[revPBE] VNbCrN3 [P-6, #174]: net magnetic moment μ = 0.2 μ_B/atom
[PBEsol] NiCoFe [P3m1, #156]: net magnetic moment μ = 1.7 μ_B/atom [lab value: Fe0.333Co0.333Ni0.333 (alloy, Fm-3m): saturation moment per atom = 1.702 μB (5 K, SQUID magnetometry)]
[PBE+U] Co3Ca5Ge4O16 [P-1, #2]: net magnetic moment μ = 0.3 μ_B/atom
[PBEsol] MnFe2Pt4Ni5 [Pmm2]: net magnetic moment μ = 1.2 μ_B/atom
[LDA] Co3Zr3Ge2Si [P-62m, #189] (remark: doubtful): net magnetic moment μ = 0.0 μ_B/atom
[r²SCAN] FeRbTe2 [C2/c, #15], +1.5% (100) biaxial strain, out-of-plane dimension fixed: net magnetic moment μ = 0.0 μ_B/atom
[PBE+D3(BJ)] VWS3Te [P3m1, #156], in the WMoS3Te lattice: net magnetic moment μ = 0.1 μ_B/atom
[PBE+rVV10L] iron(II) titanate [R-3, #148], in the FeNiO3 lattice: net magnetic moment μ = 0.8 μ_B/atom
[PBEsol] Ni5Mn3 [Im-3m, #229]: net magnetic moment μ = 1.7 μ_B/atom
[PBE] Al2CuCo [R3m, #160], (10-10) in-plane biaxial strain of +3%: net magnetic moment μ = 0.3 μ_B/atom
[PBEsol] PtRhFe2B4 [Pm, #6]: net magnetic moment μ = 0.1 μ_B/atom
[PBEsol] PdCoFe [Pmm2, #25]: net magnetic moment μ = 1.7 μ_B/atom
[WC] FeB [Pnma], -2.4% uniaxial strain along [010]: net magnetic moment μ = 0.6 μ_B/atom [lab value: unstrained FeB (Pnma): saturation moment per atom = 0.56 μB (extrapolated to 0 K)]
[AM05] SnVO4 [Cmmm, #65], under 3 GPa: net magnetic moment μ = 0.2 μ_B/atom
[WC] CuFe3 [Cmmm, #65]: net magnetic moment μ = 1.8 μ_B/atom
[PBEsol] Ni2Pt [I4/mmm, #139]: net magnetic moment μ = 0.6 μ_B/atom
[PBE] lithium iron phosphate [R-3, #148], (0001) in-plane biaxial strain of +3% (remark: not the ground state): net magnetic moment μ = 0.0 μ_B/atom [lab value: unstrained LiFePO4 (orthorhombic olivine, Pnma): saturation moment per atom = 0.6286 μB (single crystal, in a saturating field, 5 K, pulsed-field magnetization)]
[PBE+U] LiV7O12 [C2/m]: net magnetic moment μ = 0.0 μ_B/atom
[PBEsol] fcc nickel: net magnetic moment μ = 0.6 μ_B/atom [lab value: saturation moment per atom = 0.6 μB (fcc)]
[r²SCAN] VLuCaO4 [Aem2, #39]: net magnetic moment μ = 0.3 μ_B/atom
[AM05] VMnSb2 [P-3m1, #164]: net magnetic moment μ = 1.0 μ_B/atom
[PBE+U] HfFeCsF7 [Cmcm, #63]: net magnetic moment μ = 0.4 μ_B/atom
[LDA+U] InCr2LiF8 [I422, #97], (001) in-plane biaxial strain of +1.2%: net magnetic moment μ = 0.7 μ_B/atom
[r²SCAN] Sr2TiRuO6 [I4/m], +1.5% uniaxial strain along [001]: net magnetic moment μ = 0.2 μ_B/atom